Calculated properties

Compound  Symmetry  System  lab value  Theory  Remark  Result
Pt2Ni2GeSi3  Pm  -0.8% biaxial strain in the (010) plane  -  DFT (PBEsol)  -  near-Fermi-level density of states (DOS, window half-width ≈ 0.2 eV) 0.268 states/eV per atom; energy difference ΔE with respect to the unstrained lattice 1.097 meV atom⁻¹; average in-plane stress (tensile positive) -1.730 GPa
ordered Hf0.25Zr0.75S2  I-42m  -  -  SevenNet-0+D3(BJ) (machine-learned potential)  -  bulk modulus B 85 GPa
ordered NiAs0.5Sb0.5  P-6m2  -  -  MACE-MPA-0 (machine-learned potential)  without LO-TO splitting  maximum zone-center phonon frequency (no LO-TO splitting) 260 1/cm
ordered NbWSe3.5Te0.5  Cm  +3% biaxial strain parallel to (100), zero out-of-plane strain  -  PBE+D3(BJ)  doubtful  near-Fermi-level density of states (DOS, window half-width ≈ 0.4 eV) 0.456 states/eV per atom
ordered Sc0.8In0.2N  R-3m  (0001) plane strained biaxially by +2%  -  MACE-MPA-0 (machine-learned potential)  -  mean atomic volume 12.2 Å3/atom
HgTe  F-43m  -  shear modulus = 14.7 GPa, Young's modulus = 39.4 GPa (290 K, Hill average from single-crystal stiffnesses), C11 = 54.8 GPa (zincblende, 290 K), C12 = 38.1 GPa (zincblende, 290 K), C44 = 20.4 GPa (single crystal, 290 K), Poisson's ratio = 0.344 (isotropic average of measured elastic constants)  DFT-LDA  -  polycrystalline shear modulus in the Voigt-Reuss-Hill approximation 15.40 GPa; E_Hill 41.71 GPa; C11 59.15 GPa; C12 41.95 GPa; C44 22.74 GPa; isotropic Poisson ratio (VRH) 0.354
Ag3PS4  Pmn21  (001) plane strained biaxially by +2.4%  unstrained Ag3PS4 (Pmn21): volume = 21.32 Å³/atom (diffraction)  r2SCAN meta-GGA  -  mean atomic volume 21.8 Å3/atom
HfGeSi4N8  R3m  -  -  GFN1-xTB (tight binding)  -  electron band mass 1.32 m_0
ordered Sn0.25Ge0.75Te  Cm  (001) plane strained biaxially by -1.5%  -  DFT-LDA  -  calculated direct band gap 0.621 eV
ordered NaTa0.5Nb0.5As2  C2/m  -  -  DFT (PBE)  -  ΔE_f -0.41 eV atom⁻¹
L10 PdFe  P4/mmm  FM ordering  -  DFT (PBEsol)  -  calculated energy band gap 0.00 eV
ordered Si0.5Ge0.5O2  Cmmm  -  -  HSE06@PBE  -  calculated energy band gap 4.63 eV